Calculations on Ni3Be [P4/mmm] with r2SCAN meta-GGA yield a volume of 9.6 A^3/atom.
Calculations on PaCCl [P213] with r2SCAN+rVV10 yield a volume of 19.6 A^3/atom.
With r2SCAN meta-GGA, we obtain for NaIn [Fd-3m] a volume of 24.5 A^3/atom. When NaIn (Fd-3m) is measured, the volume is 24.63 Å³/atom (diffraction).
With r2SCAN meta-GGA, we obtain for InOs2O6 [P42/mnm] a volume of 11.4 A^3/atom.